As measured, Ta (P-421m) has a volume of 18.44 Å³/atom (295 K, diffraction). hcp Ta [P63/mmc] was studied in PET-OMat-S (machine-learned potential), where its volume equals 18.8 A^3/atom.

Within PBE, FeIr6Au [P4/mmm] is found to have a volume of 14.6 A^3/atom.

orthorhombic Ge2 Pd1 Pt1 [#31] (at 5 GPa) was studied in PET-OMat-S (machine-learned potential), where its volume equals 16.2 A^3/atom.

Within PBE, RuPtCu2Al8 [C2] (+0.5% biaxial strain in the (001) plane) is found to have a volume of 15.6 A^3/atom.

orthorhombic As1 In3 P1 Sb1 [#44] was studied in PBEsol+D3, where its volume equals 29.1 A^3/atom.

orthorhombic Ge7 Sn1 [#25] was studied in PBE, where its volume equals 25.4 A^3/atom.

Within PBE, rhombohedral Ga1 O3 Sc1 [#155] ((0001) plane strained biaxially by +2%) is found to have a volume of 11.3 A^3/atom.

Cd3SeTe2 [P-6m2] was studied in PBEsol, where its volume equals 25.9 A^3/atom.

Within PET-OMAD-S (machine-learned potential), tetragonal PZT 50/50 [#99] ((001) plane strained biaxially by +1%) is found to have a volume of 13.5 A^3/atom.

Measurements on KAlO2 (Pbca) find a volume of 14.35 Å³/atom (300 K, diffraction). cubic potassium aluminate was studied in CHGNet 0.3.0 (machine-learned potential), where its volume equals 16.4 A^3/atom.

Within r2SCAN, tetragonal Br2 Cl4 Cs2 Ge1 Sn1 [#139] is found to have a volume of 33.4 A^3/atom.

Within r2SCAN, hexagonal As1 Fe1 Re1 [#189] (at 10 GPa) (remark: doubtful) is found to have a volume of 12.6 A^3/atom.

In the lab, unstrained CsH2PO4 (P21/m) shows a volume of 14.67 Å³/atom (diffraction). CsH2PO4 [P21/m] (-3% uniaxial strain along [001]) was studied in PBEsol, where its volume equals 14.3 A^3/atom.

Within MACE-MPA-0 (machine-learned potential), hexagonal N2 W1 Zr1 [#174] ((10-10) plane strained biaxially by -1%) is found to have a volume of 11.7 A^3/atom.

monoclinic Co1 Pt1 Ti2 Zr2 [#12] ((100) plane strained biaxially by -1%) was studied in PET-OMat-S (machine-learned potential), where its volume equals 17.0 A^3/atom.

monoclinic Au1 Na1 O4 Sc2 [#12] was studied in MACE-MPA-0 (machine-learned potential), where its volume equals 14.4 A^3/atom.